DFT results

BiPd (P63/mmc), +2.4% uniaxial strain along [1-100] by GGA-PBEsol -> lattice constant a 4.324 Å, lattice constant c 5.590 Å, density 11.80 g/cm³, mean distance to the nearest neighbour 2.815 Å, shortest distance from Pd to its first shell of neighbours 2.795 Å, longest distance from Pd to its first shell of neighbours 2.851 Å [experimental value: unstrained BiPd (sobolevskite, P63/mmc): a = 4.23, c = 5.69 Å, density 11.88 g/cm³ (X-ray density)]
Sn2ZrTiO6 (P4/mmm), at 12 GPa by GGA-PBEsol -> lattice constant a 3.959 Å, lattice constant c 7.838 Å, density 6.386 g/cm³, mean distance to the nearest neighbour 2.091 Å, shortest distance from Ti to its first shell of neighbours 1.864 Å, longest distance from Ti to its first shell of neighbours 1.980 Å
PtPd2NiGe4 (No. 6), biaxial ε∥ = -3%, (001) plane by GGA-PBE -> lattice constant a 5.521 Å, lattice constant b 3.524 Å, lattice constant c 6.409 Å, density 10.08 g/cm³, mean distance to the nearest neighbour 2.452 Å, shortest distance from Pd to its first shell of neighbours 2.424 Å
In3Se2S, sheet by r²SCAN -> lattice constant a 3.985 Å, lattice constant b 20.69 Å, mean distance to the nearest neighbour 2.600 Å, height between the outermost atoms 5.399 Å, shortest distance from In to its first shell of neighbours 2.538 Å, longest distance from In to its first shell of neighbours 2.800 Å
HfMoN2 (P-3m1) by GGA-PBEsol -> lattice constant a 2.926 Å, lattice constant c 5.757 Å, density 11.76 g/cm³, mean distance to the nearest neighbour 2.205 Å
V3Mo3C4 (No. 38) by GGA-PBE -> lattice constant a 2.981 Å, lattice constant b 8.265 Å, lattice constant c 8.304 Å
LaMn2O4 (No. 15) by PBE+U -> lattice constant a 8.137 Å, lattice constant b 10.20 Å, lattice constant c 6.010 Å, β of the conventional cell 132.0 °
BaPtSi3 (No. 107) by GGA-PBEsol -> lattice constant a 4.383 Å, lattice constant c 9.977 Å, density 7.218 g/cm³, mean distance to the nearest neighbour 2.623 Å, shortest distance from Si to its first shell of neighbours 2.445 Å, longest distance from Si to its first shell of neighbours 2.597 Å [experimental value: a = 4.408, c = 10.017 Å (single crystal, single-crystal X-ray diffraction)]
rock-salt ScBi (No. 225), under uniaxial strain of -0.5% in the [111] direction by GGA-PBEsol -> lattice constant a 5.938 Å, density 8.058 g/cm³, mean distance to the nearest neighbour 2.969 Å, shortest distance from Bi to its first shell of neighbours 2.969 Å, longest distance from Bi to its first shell of neighbours 2.969 Å, mean transverse strain 0.172 % [experimental value: unstrained ScBi (NaCl type, Fm-3m): a = 5.95 Å]
Sr2TiNbO6 (No. 123), under uniaxial strain of +2.4% in the [110] direction by r²SCAN -> lattice constant a 4.013 Å, lattice constant c 7.923 Å, density 5.366 g/cm³, mean distance to the nearest neighbour 2.140 Å, shortest distance from Sr to its first shell of neighbours 2.738 Å, longest distance from Sr to its first shell of neighbours 2.903 Å
In3GaP4 (No. 8), biaxial ε∥ = -1.5%, (001) plane by GGA-PBE -> lattice constant a 15.09 Å, lattice constant b 4.062 Å, lattice constant c 7.180 Å, density 4.553 g/cm³, mean distance to the nearest neighbour 2.470 Å, shortest distance from P to its first shell of neighbours 2.404 Å
MnHg2F6 (No. 136) by PBE+U -> lattice constant a 5.205 Å, lattice constant c 10.78 Å
SnSi11 (No. 21), biaxial ε∥ = -1.6%, (001) plane by r²SCAN -> lattice constant a 2.673 Å, lattice constant b 6.747 Å, lattice constant c 21.18 Å, density 3.717 g/cm³, mean distance to the nearest neighbour 2.477 Å, shortest distance from Sn to its first shell of neighbours 2.673 Å
Hf3SnO8 (No. 21) by r²SCAN -> lattice constant a 5.617 Å, lattice constant b 10.52 Å, lattice constant c 5.616 Å, density 7.831 g/cm³, mean distance to the nearest neighbour 2.050 Å
Zr3MoN4 (No. 65), under uniaxial strain of +0.75% in the [010] direction by GGA-PBEsol -> lattice constant a 6.290 Å, lattice constant b 9.040 Å, lattice constant c 3.188 Å, density 7.796 g/cm³, mean distance to the nearest neighbour 2.239 Å, shortest distance from N to its first shell of neighbours 2.239 Å
MnFeNi2 (Pmmm) by GGA-PBEsol -> lattice constant a 2.477 Å, lattice constant b 3.534 Å, lattice constant c 4.949 Å, density 8.746 g/cm³, mean distance to the nearest neighbour 2.458 Å, shortest distance from Fe to its first shell of neighbours 2.474 Å
Ni4MgGe (No. 187), P = 10 GPa by GGA-PBEsol -> lattice constant a 3.977 Å, lattice constant c 4.871 Å, density 8.254 g/cm³, mean distance to the nearest neighbour 2.334 Å, shortest distance from Mg to its first shell of neighbours 2.296 Å, longest distance from Mg to its first shell of neighbours 2.605 Å
K2NiF4-type Sr2SnO4 (No. 139) by GGA-PBE -> lattice constant a 4.119 Å, lattice constant c 12.66 Å, density 5.534 g/cm³, mean distance to the nearest neighbour 2.163 Å, shortest distance from O to its first shell of neighbours 2.060 Å, longest distance from O to its first shell of neighbours 2.083 Å [experimental value: a = 4.037, c = 12.53 Å (K2MgF4 type)]
Ba2PbZr3O9 (No. 123), P = 7.5 GPa by GGA-PBEsol -> lattice constant a 4.111 Å, lattice constant c 12.33 Å, density 7.170 g/cm³, mean distance to the nearest neighbour 2.222 Å, shortest distance from Zr to its first shell of neighbours 2.033 Å, longest distance from Zr to its first shell of neighbours 2.067 Å
ScPb2TaO6 (Amm2) by GGA-PBE -> lattice constant a 8.177 Å, lattice constant b 5.840 Å, lattice constant c 5.937 Å, density 8.626 g/cm³, mean distance to the nearest neighbour 2.055 Å
Mg2GeSiN4 (No. 7), under uniaxial strain of +2.25% in the [100] direction by DFT-LDA -> lattice constant a 5.163 Å, lattice constant b 5.339 Å, lattice constant c 8.247 Å, density 3.839 g/cm³, mean distance to the nearest neighbour 1.839 Å, shortest distance from N to its first shell of neighbours 1.742 Å
Sr4Ti2CrO10 (No. 139) by PBE+U -> lattice constant a 3.933 Å, lattice constant c 28.15 Å
FeCoPdNi (No. 47), under uniaxial strain of -3% in the [010] direction by GGA-PBEsol -> lattice constant a 3.628 Å, lattice constant b 3.479 Å, lattice constant c 3.720 Å, density 9.899 g/cm³, mean distance to the nearest neighbour 2.513 Å, shortest distance from Pd to its first shell of neighbours 2.513 Å
Sr2F3Cl (No. 160) by GGA-PBEsol -> lattice constant a 4.101 Å, lattice constant c 24.20 Å, density 3.784 g/cm³, mean distance to the nearest neighbour 2.487 Å
Ho2Fe5SiC2 (P4/mbm) by GGA-PBE -> lattice constant a 8.915 Å, lattice constant c 2.887 Å
Re4As6S3 (R3m), +2% uniaxial strain along [11-20] by GGA-PBEsol -> lattice constant a 6.977 Å, lattice constant c 17.05 Å, density 8.834 g/cm³, mean distance to the nearest neighbour 2.386 Å, shortest distance from S to its first shell of neighbours 2.316 Å, longest distance from S to its first shell of neighbours 2.336 Å
SnGe3HfSiN8 (No. 6) by GGA-PBE -> lattice constant a 8.169 Å, lattice constant b 3.192 Å, lattice constant c 8.411 Å, density 5.666 g/cm³, mean distance to the nearest neighbour 1.862 Å, β of the conventional cell 118.9 °
W3Mn20C6 (No. 225) by GGA-PBE -> lattice constant a 10.52 Å
Ga3AlO6 (No. 8), under uniaxial strain of +1.5% in the [001] direction by GGA-PBE -> lattice constant a 12.22 Å, lattice constant b 3.041 Å, lattice constant c 5.926 Å, density 5.175 g/cm³, mean distance to the nearest neighbour 1.881 Å, shortest distance from O to its first shell of neighbours 1.857 Å
SrZrPd4As2 (R-3m), at 2 GPa by GGA-PBEsol -> lattice constant a 4.497 Å, lattice constant c 24.95 Å, density 8.600 g/cm³, mean distance to the nearest neighbour 2.671 Å, mean distance from the Sr site to its 14 nearest neighbours 3.249 Å
K2Si4O9 (P-1), -0.8% uniaxial strain along [100] by GGA-PBEsol -> lattice constant a 4.928 Å, lattice constant b 8.418 Å, lattice constant c 12.26 Å, density 2.322 g/cm³, mean distance to the nearest neighbour 1.749 Å, shortest distance from K to its first shell of neighbours 2.652 Å [experimental value: unstrained K2Si4O9 (amorphous): density 2.387 g/cm³]
Cd2SSe (R3m) by GGA-PBEsol -> lattice constant a 4.215 Å, lattice constant c 20.69 Å, density 5.255 g/cm³, mean distance to the nearest neighbour 2.555 Å